Computed values

According to HSE06, NbIr intermetallic (P4/mmm, #123) (-0.8% (110) biaxial strain) has a frequency of the lowest Γ-point optical mode (negative values denote imaginary frequencies) of 151.2 cm^-1.
At the r2SCAN level, Cs2Cd2F4BrCl (I4mm, #107) shows a calculated band gap E_g of 3.6 eV.
According to r2SCAN, Ta2VMnCo2 intermetallic (C2/m, #12) (remark: doubtful) has a net magnetic moment μ of 0.5 Bohr magnetons per atom.
According to N12, AgGaAl5 (P4/mmm) (remark: doubtful) has an electronic DOS in a window of about ±0.2 eV centered on the Fermi energy of 0.390 states/eV per atom.
At the r2SCAN level, ScZrRuCo intermetallic (P4mm, #99) (+2.4% biaxial (100) strain at constant perpendicular cell length) shows a frequency of the lowest Γ-point optical mode (negative values denote imaginary frequencies) of 112.8 cm^-1.
According to AM05, IrCuGa4 intermetallic (I422, #97) has an electronic DOS in a window of about ±0.2 eV centered on the Fermi energy of 0.432 states/eV per atom.
At the SevenNet-0 (machine-learned potential) level, TaAlRu3 (Cmcm) shows a ΔE_f of -0.4 eV atom⁻¹.
At the HSE06 level, LaNi4Ag (F-43m) shows an electronic DOS in a window of about ±0.2 eV centered on the Fermi energy of 0.451 states/eV per atom.
According to optB88-vdW, Sn2Si3 (Imm2) has an electronic DOS in a window of about ±0.4 eV centered on the Fermi energy of 0.090 states/eV per atom.
According to r2SCAN, BaAlCuAs2 (barium aluminum copper arsenide) (I-4m2, #119) has a V/N of 22 Å³ per atom.
According to LDA, Ca2TeI2 (R-3m, #166) has a m_e* of 0.67 m_0.
At the PBEsol level, PbZn4S4Te (R3m, #160) (remark: without LO-TO splitting) shows a highest-frequency Γ mode without LO–TO splitting of 337 cm^-1.
According to PET-OMAD-S (machine-learned potential), TaW2B6 (R-3m) (-0.5% uniaxial strain along [11-20]) has a strain energy per atom of 0.313 meV per atom and a longitudinal stress in uniaxial tension (+) or compression (−) of -2.269 GPa.
At the r²SCAN+rVV10 level, WIr intermetallic (I4_1/amd, #141) shows a ΔE_f of -0.1 eV atom⁻¹.
According to r2SCAN, In3NAs2 (P3m1, #156) (ε_[0001] = -3%, uniaxial) has an electronic DOS in a window of about ±0.2 eV centered on the Fermi energy of 0.086 states/eV per atom, a strain energy per atom of 7.403 meV per atom and a longitudinal stress in uniaxial tension (+) or compression (−) of -3.341 GPa.
At the AM05+SOC level, CoPdAgIn intermetallic (Pmmm, #47) (shear strain of +4.5% between the [001] and [010] directions) shows a net magnetic moment μ of 0.3 Bohr magnetons per atom.
According to r2SCAN, ScRh2Ag (P4/mmm) has a calculated band gap E_g of 0.0 eV.
According to PET-OMat-S (machine-learned potential), ordered Mg0.75Zn0.25O (P-6m2, #187) has a V/N of 11 Å³ per atom.
According to r2SCAN, Ba2Cu2O3 (C2/m) (remark: doubtful) has a hole effective mass (harmonic mean over directions) of 3.946 m_0.
According to HISS, Y2AlSi2 (yttrium aluminum silicide) (Immm, #71) (+0.5% (001) biaxial strain) has an electronic DOS in a window of about ±0.2 eV centered on the Fermi energy of 0.350 states/eV per atom, a strain energy per atom of 0.611 meV per atom and a mean in-plane stress σ_∥ (positive = tensile) of 0.918 GPa.
At the PBEsol level, Y4Te3S4 (C2/m) shows a V/N of 27 Å³ per atom.
At the PBEsol level, TaMnRh2 (P4/mmm) shows a V/N of 14 Å³ per atom.
According to PBEsol, PbSnSSe (R-3m, #166) (-1% (0001) biaxial strain) (remark: without LO-TO splitting) has a highest-frequency Γ mode without LO–TO splitting of 227 cm^-1.
At the HSE06 level, BeZn2STe2 (P6_3mc, #186) (+1.5% (11-20) biaxial strain) shows an out-of-plane strain ε_⊥ for the (11-20) orientation of -0.935 %.
According to r2SCAN, In2NP (P3m1) (-0.75% biaxial strain in the (0001) plane) has a frequency of the lowest Γ-point optical mode (negative values denote imaginary frequencies) of 41.82 cm^-1.
According to r2SCAN, WTiC2 (tungsten titanium carbide) (R-3m, #166) has a V/N of 10 Å³ per atom.
According to HSE06, Zr4AgAl3 intermetallic (I4/mmm, #139) has a calculated band gap E_g of 0.0 eV.
At the PET-OMat-S+D3(BJ) (machine-learned potential) level, In3AsSb2 (Pmm2, #25) shows a ΔE_f of -0.1 eV atom⁻¹.
Experimentally, unstrained Mg2Si (Fm-3m) has a band gap of 0.77 eV (extrapolated to 0 K). According to sX-LDA, antifluorite Mg2Si (-1% (111) biaxial strain) has a calculated band gap E_g of 0.2 eV.
Experiment gives unstrained NbIr3 (Pm-3m) a volume of 14.72 Å³/atom (diffraction). At the HSE06 level, NbIr3 (Pm-3m) (+1% uniaxial strain along [111]) shows a V/N of 15 Å³ per atom.
According to PET-MAD-S 1.6 (machine-learned potential), Hf4Pd intermetallic (I4/mmm, #139) has a B_0 of 95 GPa.
In experiments on ZrSiO4 (I41/a), the volume is 9.81 Å³/atom (diffraction). At the PBEsol level, scheelite-type ZrSiO4 shows a V/N of 10 Å³ per atom.